{"compound": "tetragonal Pb2ZrSnO6", "space_group": "I4mm", "method": "DFT-PBEsol", "density [g/cc]": 8.511, "average nearest-neighbour interatomic distance [Å]": 2.140}
{"compound": "trigonal In2GaP3", "space_group": "P3m1", "method": "DFT-PBEsol", "density [g/cc]": 4.599, "average nearest-neighbour interatomic distance [Å]": 2.447, "a [Å]": 4.053, "lattice parameter c [Å]": 9.958, "average distance from the P site to its 4 nearest neighbors [Å]": 2.486}
{"compound": "trigonal SnNbGe2", "space_group": "P3m1", "method": "DFT-PBE", "density [g/cc]": 5.310, "average nearest-neighbour interatomic distance [Å]": 2.579, "a [Å]": 4.218, "lattice parameter c [Å]": 7.244, "average distance from the Nb site to its 4 nearest neighbors [Å]": 2.565}
{"compound": "rutile-type zirconia", "method": "DFT-r2SCAN", "density [g/cc]": 5.293, "average nearest-neighbour interatomic distance [Å]": 2.106, "a [Å]": 4.870, "lattice parameter c [Å]": 3.260, "average distance from the Zr site to its 6 nearest neighbors [Å]": 2.108, "expt.": "ZrO2 (baddeleyite, P21/c): density = 5.82 g/cm³ (mineral)"}
{"compound": "hexagonal TiGeC2", "space_group": "P63mc", "method": "DFT-PBEsol", "density [g/cc]": 4.830, "average nearest-neighbour interatomic distance [Å]": 1.992, "a [Å]": 3.300, "lattice parameter c [Å]": 10.54, "average distance from the Ge site to its 4 nearest neighbors [Å]": 1.994}
{"compound": "SnGeSb2Se5", "space_group": "R3m", "method": "rev-vdW-DF2", "density [g/cc]": 5.706, "average nearest-neighbour interatomic distance [Å]": 2.796, "a [Å]": 4.045, "lattice parameter c [Å]": 51.12, "average distance from the Se site to its first coordination shell [Å]": 2.889}
{"compound": "cubic Cr3GaP", "space_group": "Pm-3m", "method": "DFT-PBEsol", "density [g/cc]": 5.650, "average nearest-neighbour interatomic distance [Å]": 2.288, "a [Å]": 4.225, "average distance from the P site to its 6 nearest neighbors [Å]": 2.113}
{"compound": "cubic BaZrO3", "space_group": "Pm-3m", "system": "-1.2% uniaxial strain along [001]", "method": "DFT-PBEsol", "density [g/cc]": 6.285, "average nearest-neighbour interatomic distance [Å]": 2.258, "shortest Zr nearest-neighbour distance [Å]": 2.070, "longest Zr–neighbour distance in the first coordination sphere [Å]": 2.101, "mean strain normal to the load axis [%]": 0.251, "expt.": "unstrained BaZrO3 (cubic, Pm-3m): density = 6.26 g/cm³ (theoretical density)"}
{"compound": "tetragonal HfMoTi2O8", "space_group": "P422", "method": "DFT-PBE", "density [g/cc]": 6.699, "average nearest-neighbour interatomic distance [Å]": 1.945, "a [Å]": 5.020, "lattice parameter c [Å]": 4.900, "average distance from the Mo site to its 8 nearest neighbors [Å]": 2.158}
{"compound": "cubic MgCuAl4O8", "space_group": "F-43m", "system": "uniaxial strain ε = +1% along [001]", "method": "DFT-PBEsol", "density [g/cc]": 4.044, "average nearest-neighbour interatomic distance [Å]": 1.919, "shortest Al nearest-neighbour distance [Å]": 1.909, "longest Al–neighbour distance in the first coordination sphere [Å]": 1.932, "mean strain normal to the load axis [%]": -0.405}
{"compound": "orthorhombic NaCdAsO4", "space_group": "Pnma", "method": "DFT-PBE", "density [g/cc]": 4.541, "average nearest-neighbour interatomic distance [Å]": 1.894, "a [Å]": 11.34, "lattice constant b [Å]": 6.665, "lattice parameter c [Å]": 5.310, "average distance from the Cd site to its 6 nearest neighbors [Å]": 2.356, "expt.": "a = 11.159, b = 6.55, c = 5.233 Å (293 K, diffraction, on the paper's own axes)"}
{"compound": "Cs2TlSbBr6", "space_group": "Fm-3m", "method": "DFT-PBE", "density [g/cc]": 4.153, "average nearest-neighbour interatomic distance [Å]": 3.136, "a [Å]": 11.97, "average distance from the Sb site to its 6 nearest neighbors [Å]": 2.819}